Simulation summary

Compound & Symmetry & Case & lab value & Functional & Result \\
\hline
Pd-Ni-Cu-In compound PdNi$_6$Cu$_2$In$_3$ & #156 & - & - & PBEsol & length of lattice vector a 4.173 angstrom; length of lattice vector c 10.49 angstrom; mass density 9.762 g/cm^3; average distance from each atom to its closest neighbor 2.509 angstrom \\
LaGe & Cmcm & - & - & r2SCAN+SOC & average volume per atom 27.1 A^3/atom \\
Mo$_3$GeSi$_5$ & #107 & +2% isotropic strain within the (110) plane & - & PET-OMAD-S (machine-learned potential) & average volume per atom 14.0 A^3/atom \\
cubic BaFeO$_3$ & - & +2.4% [001] uniaxial strain, lateral dimensions fixed & unstrained BaFeO3 (cubic perovskite, Pm-3m): saturation moment per atom 0.7 μB (powder, in a saturating field, magnetisation) & r2SCAN & magnetic moment per atom 0.80 μB per atom \\
Ag-Cu-Ga compound AgCu$_3$Ga$_3$ & #107 & - & - & MS1 & N(E) within ~0.2 eV of E$_F$ 0.275 states/eV per atom \\
B1 YSb & - & - & - & PET-MAD-S 1.6 (machine-learned potential) & polycrystalline longitudinal sound velocity 4.260 km/s; polycrystalline shear wave velocity 2.475 km/s; Debye temperature Θ$_D$ from the average sound velocity 263.6 K \\
rock-salt InSe & - & at 1.5 GPa & - & LDA & average volume per atom 23.3 A^3/atom \\
Ta3Mn2Ni & Cmmm & - & - & vdW-DF & N(E) within ~0.2 eV of E$_F$ 0.899 states/eV per atom \\
lutetium magnesium fluoride (LuMgF$_5$) & #15 & - & - & r2SCAN & average Mg-site bond length (6 nearest neighbors) 1.968 angstrom \\
CaCoSb2 & P4/nmm & - & - & LDA & E$_{form}$ -0.53 eV per atom \\
Cu3Au-type PtNi$_3$ & - & - & saturation moment per atom 0.415 μB (Cu3Au type, 0 K, ordered state) & optPBE-vdW & magnetic moment per atom 0.60 μB per atom \\
Zn$_5$STe$_4$ & #82 & - & - & DD-PBE0 & calculated band-gap energy 1.92 eV \\